Computed values

BaCaMnSe3 (space group Cmcm, #63)
functional: r2SCAN+rVV10 and HSE06
electronic permittivity: 5.28
ionic permittivity: 6.03
refractive index: 2.30
birefringence: 0.068
reflectance below the gap: 0.155
electronic polarisability: 23.1 Å³ per formula unit

Cl5Dy3O6Si2 (space group C2/m, #12)
functional: DFT (r2SCAN)
remark: has imaginary modes
electronic permittivity: 3.03
refractive index: 1.74
birefringence: 0.052
reflectance below the gap: 0.073
electronic polarisability: 29.8 Å³ per formula unit
highest polar longitudinal frequency: 1160 cm-1

NaNd2IrO6 (space group P21/c)
functional: r2SCAN and HSE06
electronic permittivity: 4.80
ionic permittivity: 11.3
refractive index: 2.19
birefringence: 0.135
reflectance below the gap: 0.139
electronic polarisability: 17.3 Å³ per formula unit

scandium monosilicate (space group I4_1/amd, #141)
functional: hybrid DFT (HSE06)
electronic permittivity: 3.26
refractive index: 1.80
birefringence: 0.058
reflectance below the gap: 0.082
electronic polarisability: 10.2 Å³ per formula unit
experiment: Sc2SiO5 (monoclinic C2/c): refractive index 1.82 (single crystal, least principal value)

trilithium arsenide (space group P6_3/mmc, #194)
functional: hybrid DFT (HSE06)
electronic permittivity: 6.62
refractive index: 2.57
birefringence: 0.004
reflectance below the gap: 0.194
electronic polarisability: 9.93 Å³ per formula unit
experiment: refractive index 2.28 (at 589 nm, only one index listed)

La2O6RuZn (space group R-3, #148)
functional: hybrid DFT (HSE06)
electronic permittivity: 5.32
refractive index: 2.31
birefringence: 0.054
reflectance below the gap: 0.156
electronic polarisability: 17.5 Å³ per formula unit

CdHg2S4Zn (space group I-42m, #121)
functional: DFT (r2SCAN)
electronic permittivity: 7.25
ionic permittivity: 8.04
refractive index: 2.69
birefringence: 0.030
reflectance below the gap: 0.210
electronic polarisability: 31.1 Å³ per formula unit

Mg6O8VZn (space group P4/mmm, #123)
functional: hybrid DFT (HSE06)
electronic permittivity: 3.41
refractive index: 1.85
birefringence: 0.013
reflectance below the gap: 0.088
electronic polarisability: 16.1 Å³ per formula unit

FMnO3Ta (space group P-1, #2)
functional: r2SCAN+U and HSE06
electronic permittivity: 3.54
ionic permittivity: 14.0
refractive index: 1.88
birefringence: 0.113
reflectance below the gap: 0.094
electronic polarisability: 8.49 Å³ per formula unit

β-F6Na2Th
functional: hybrid DFT (HSE06)
electronic permittivity: 2.21
refractive index: 1.49
birefringence: 0.042
reflectance below the gap: 0.038
electronic polarisability: 8.07 Å³ per formula unit

Mg14MnO16V (space group P4/mmm, #123)
functional: r2SCAN+U and HSE06
electronic permittivity: 3.19
ionic permittivity: 7.08
refractive index: 1.79
birefringence: 0.017
reflectance below the gap: 0.080
electronic polarisability: 30.6 Å³ per formula unit

AlPO4 (space group P21)
functional: hybrid DFT (HSE06)
electronic permittivity: 2.06
refractive index: 1.44
birefringence: 0.003
reflectance below the gap: 0.032
electronic polarisability: 5.75 Å³ per formula unit
experiment: AlPO4 (P3221): electronic permittivity 2.32 (in the basal plane, optical value quoted from Weber's handbook); AlPO4 (berlinite, hexagonal, P3121): refractive index 1.529 (at 589 nm)